PBEsol gives antifluorite K2S a mean atomic volume of 32.5 A^3/atom. Experiment gives it a volume of 33.65 Å³/atom (diffraction). r²SCAN predicts that Ag3NbSe3Te in R3m, No. 160 has a ρ_calc of 5.314 g/cc, an average nearest-neighbor distance of 2.556 angstrom, an a of 9.002 angstrom, a unit cell dimension c of 10.43 angstrom and an average distance from the Ag site to its 6 nearest neighbors of 2.815 angstrom.